crystal; symmetry; system; functional; computed Eg [eV]; measured
Ni3Se4; R-3m, no. 166; on the lattice of Pt3Se4; rev-vdW-DF2; 0.00; unstrained Ni3Se4 (C2/m): band gap 0 eV (metallic, no gap)